Computed values

1. trigonal MgHgCdSe₃ (P3m1, #156), on the lattice of MgHgCdS3: PBEsol calculated Eg^dir 0.448 eV
2. tetragonal MgIn₂SiN₄ (I4̄2m, #121), +2.4% biaxial strain in the (001) plane: LAK calculated Eg^dir 2.236 eV
3. monoclinic Ta₂O₅ (C2/m, #12): HSE06 calculated Eg^dir 4.890 eV, hole conductivity effective mass (directional harmonic mean) 1.246 m0; vs experiment: Ta2O5 (Amm2): band gap 4.0 eV (powder, diffuse reflectance)
4. orthorhombic Ag₂ZrSe₃ (Cmc2₁, #36): PBEsol calculated Eg^dir 0.640 eV
5. Mg3In2O6 (R3m): HSEsol calculated Eg^dir 3.120 eV, hole conductivity effective mass (directional harmonic mean) 2.212 m0
6. monoclinic Zr₂SOH₂Br₂ (Pm, #6), +3.6% shear strain between [100] and [010]: DD-r2SCANH calculated Eg^dir 3.903 eV, median ħω of optical transitions 7.200 eV
7. orthorhombic NaTaO₃ (Cmcm, #63): WC calculated Eg^dir 2.409 eV; vs experiment: NaTaO3 (orthorhombic, Pnma): band gap 4.1 eV (direct)
8. orthorhombic Sn₂N₂BrI (Pmm2, #25): HSE06+D3(BJ) calculated Eg^dir 2.105 eV
9. tetragonal B₂PN (I4̄2d, #122): HSE06 calculated Eg^dir 3.334 eV, shear modulus (VRH average) 241.9 GPa, Hill Young's modulus EH 550.3 GPa, elastic tensor component C11 526.2 GPa, elastic tensor component C12 116.1 GPa, elastic tensor component C13 124.7 GPa
10. MgCd2Hg2Te5 (I-4m2): r2SCANh calculated Eg^dir 1.070 eV
11. RbKSrCr2O8 (R3m), +4.5% biaxial strain in the (0001) plane: DD-PBE0 calculated Eg^dir 6.320 eV
12. C14H14N4O6 (P-1): HSE06+D3(BJ) (remark: doubtful: the cell isn't fully relaxed) calculated Eg^dir 3.529 eV
13. CaIrO3-type Al₂O₃ (Cmcm, #63), at 3 GPa: HSE06 calculated Eg^dir 6.683 eV; vs experiment: Al2O3 (α, R-3c) at ambient pressure: band gap 8.8 eV (direct)
14. LaCN2Cl (P21/m), -3.6% biaxial strain in the (001) plane: HSE06@PBE calculated Eg^dir 5.405 eV
15. tetragonal Be₄ZnS₅ (I4̄m2, #119): HSE06 calculated Eg^dir 4.036 eV, hole conductivity effective mass (directional harmonic mean) 0.518 m0
16. orthorhombic Cd₂BiPO₆ (Cmc2₁, #36): DD-RSH-CAM calculated Eg^dir 4.927 eV